{"compound": "monoclinic SrPtAu11", "space_group": "C2/m", "method": "DFT-r2SCAN", "free-carrier plasma energy without interband screening [eV]": 4.99, "smallest principal Drude plasma energy ħω_p [eV]": 3.85, "plasmonic figure of merit −ε′/ε″ at 633 nm": 0.53, "solar absorptance at zero transmittance [%]": 36, "light transmittance τv of a 10 nm layer [%]": 32, "hyperbolic bandwidth [eV]": 0.00}
{"compound": "SbP2", "space_group": "C2/m", "method": "r2SCAN+rVV10", "formation enthalpy [eV per atom]": 0.12}
{"compound": "triclinic C10H11ClCuN4O", "space_group": "P-1", "method": "DFT-HSE06", "computed band gap [eV]": 3.40}
{"compound": "rhombohedral Co3Ga3Ge", "space_group": "R-3m", "method": "DFT-r2SCAN", "free-carrier plasma energy without interband screening [eV]": 5.43, "lowest plasmon energy ħω_pl [eV]": 18.43, "plasmonic figure of merit −ε′/ε″ at 633 nm": 0.21, "solar absorptance at zero transmittance [%]": 45, "light transmittance τv of a 10 nm layer [%]": 38, "hyperbolic bandwidth [eV]": 0.00}
{"compound": "Ca2Pt2Cu", "space_group": "C2/c", "method": "DFT-r2SCAN", "density of states at the Fermi level with spin-orbit coupling [per eV per atom]": 0.35, "spin-orbit-corrected cohesive energy E_coh [eV per atom]": 4.44}
{"compound": "monoclinic Na3Cd2PdO6", "space_group": "C2/m", "method": "DFT-r2SCAN", "saturation magnetisation μ_0M_s [T]": 0.080, "degree of spin polarisation at the Fermi energy [%]": -99}
{"compound": "orthorhombic CsAlGeSe3", "space_group": "Cmcm", "method": "r2SCAN + SOC", "spin splitting of the valence band [meV]": 0.00, "α (VB spin splitting) [eV Å]": 0.00, "conduction-band spin splitting Δc [meV]": 0.00, "spin-splitting coefficient α for conduction electrons [eV Å]": 0.00}
{"compound": "Lu2CuB4O10", "space_group": "P21/c", "method": "r2SCAN+U", "atomic volume [A^3/atom]": 8.8, "measured": "volume 8.85 Å³/atom (diffraction)"}
{"compound": "rhombohedral DyMo6Se8", "space_group": "R-3", "method": "DFT-r2SCAN", "Vzz(Mo) [×10²¹ V/m²]": -3.19, "(Vxx − Vyy)/Vzz at the Mo site": 0.99, "magnitude of e²qQ/h at the Mo site [MHz]": 1.70, "highest-frequency Mo NQR line [MHz]": 0.450}
{"compound": "orthorhombic SrCaGa4", "space_group": "Imm2", "method": "DFT-r2SCAN", "atomic volume [A^3/atom]": 22.2}
{"compound": "orthorhombic Zr5Ge4", "space_group": "Pnma", "method": "DFT-r2SCAN", "formation enthalpy [eV per atom]": -0.92}
{"compound": "tetragonal Fe4Rh", "space_group": "I4/mmm", "method": "DFT-r2SCAN", "optical reflectivity R at 450 nm [%]": 54, "optical reflectivity R at 550 nm [%]": 56, "optical reflectivity R at 633 nm [%]": 53, "optical reflectivity R at 650 nm [%]": 53}